Calculated properties

NaYbS2 (R-3m), (0001)-oriented surface
functional: r2SCAN+rVV10
specific surface energy: 0.70 J m-2

CoZn3 (I4/mmm)
functional: r²SCAN
shear modulus: 57 GPa
Young's modulus of elasticity: 150 GPa

wurtzite MgTe (P63mc)
functional: r²SCAN
K0: 37 GPa

Mn5Si3 (P6_3/mcm)
functional: PBEsol
remark: the magnetic order is undecided
largest atom-resolved magnetic moment: 1.80 Bohr magnetons
μ0M: 0.00 T
spin polarization ratio at the Fermi energy (absolute value): 0.00 %
magnetic energy difference ΔE = E_other − EFM (lowest-energy other order): -12 meV per magnetic atom
expt.: ordered moment 2.3 μB (for Mn, the largest of the sites' moments)

Ta2Ni7 (C2/m)
functional: r²SCAN
net magnetization: 0.00 Bohr magnetons per atom

GdVO3 (Pnma)
functional: r²SCAN
elongation of the Wulff shape: 1.04
equilibrium crystal shape (ECS) flatness: 1.05
average surface energy γ_avg of the Wulff particle: 1.479 J m-2
E_form (5 nm NP): -3.115 eV/atom
Wulff shape sphericity Ψ: 0.94

BaGe6 (Cmcm), (112)-oriented surface
functional: r²SCAN
remark: perhaps lowered by a distortion
specific surface energy: 0.51 J m-2

TiSnO4 (Cmmm)
functional: G0W0@r2SCAN (with r2SCAN's spin-orbit coupling added)
calculated G0W0+SOC direct–fundamental gap difference: 0.00 eV

HfTi2N4 (Cmcm), F_i
functional: r²SCAN
remark: with one N atom pushed out of its site, with the framework broken
binding energy of a single interstitial F atom: 1.71 eV

defect chalcopyrite ZnGa2S4 (I-4), start: r²SCAN
functional: G0W0@r2SCAN
minimum over k of Ec(k) − Ev(k) in r2SCAN-based G0W0: 3.98 eV
ΔEg (direct minus fundamental, G0W0 from r²SCAN): 0.00 eV

NaBeMnF5 (P-1)
functional: r2SCAN+U
average volume per atom: 12.2 Å³ per atom

NiIr3 (I4/mmm)
functional: r2SCAN+rVV10
D_calc: 19.83 g/cm3
E_compound − E_competing phases: 22 meV/atom
atomisation energy per atom: 6.91 eV/atom
electronic DOS g(EF): 0.99 per eV per atom

Hf15OsGe16 (Cm)
functional: r²SCAN
average volume per atom: 18.1 Å³ per atom

thortveitite-type Cd2As2O7 (C2/m)
functional: HSE06
calculated direct band gap: 4.23 eV

Hf2TiSi2 (P4/mbm), (201) surface
functional: r²SCAN
specific surface energy: 2.08 J m-2

CuAu-I-type MnPt, (101)-oriented surface
functional: RPBE
RPBE E_ads(H2O, molecular): -0.22 eV

Ti3O5 (C2/m)
functional: PBEsol
K0: 185 GPa

V6PdGe (Pm-3)
functional: r²SCAN
largest atom-resolved magnetic moment: 0.85 Bohr magnetons
μ0M: 0.00 T
spin polarization ratio at the Fermi energy (absolute value): 0.00 %
magnetic energy difference ΔE = E_other − EFM (lowest-energy other order): -5 meV per magnetic atom

Bi2OF4 (C2/c)
functional: r²SCAN
average volume per atom: 14.1 Å³ per atom

Nb3AlN (Cmcm), (110)-oriented surface
functional: r²SCAN
work function Φ: 3.65 eV

Sc3InS6 (Fdd2)
functional: HSE06 with spin-orbit coupling
calculated band-gap energy: 2.28 eV

Bi15FeV16O64 (I-4m2)
functional: r²SCAN
remark: the magnetic order is undecided
net magnetization: 0.05 Bohr magnetons per atom

Ag4TeSe5 (P-1)
functional: HSE06
calculated direct band gap: 1.10 eV

Sr3N2 (Ia-3), (111)-oriented surface
functional: r²SCAN
specific surface energy: 0.58 J m-2